Computed values

AM05 gives HfV2C2 [R-3m] an atomic volume of 11.4 Å³ per atom.
BEEF-vdW gives ScAgCuIn [F4̄3m] an atomic volume of 18.6 Å³ per atom.
r²SCAN+rVV10 predicts that Ta4Cr [R-3m] has an atomic volume of 16.6 Å³ per atom.
GGA-PBEsol predicts that Ti₂PtNiAl₂ [P6̄m2] has an atomic volume of 14.3 Å³ per atom.
GGA-PBEsol predicts that CuAl₆Ge₂ [P6̄2m] has an atomic volume of 16.3 Å³ per atom.
PET-OMAD-S (machine-learned potential) predicts that AgAl3As2Te2 [P-4m2] (+0.8% biaxial strain in the (100) plane) has an atomic volume of 26.5 Å³ per atom.
r²SCAN gives In [I4/mmm] (-2% uniaxial strain along [001]) an atomic volume of 26.1 Å³ per atom. Experimentally, unstrained In (I4/mmm) has a volume of 26.02 Å³/atom (diffraction).
r²SCAN+D3(BJ) predicts that GaBr₂I [C2/m] has an atomic volume of 37.8 Å³ per atom.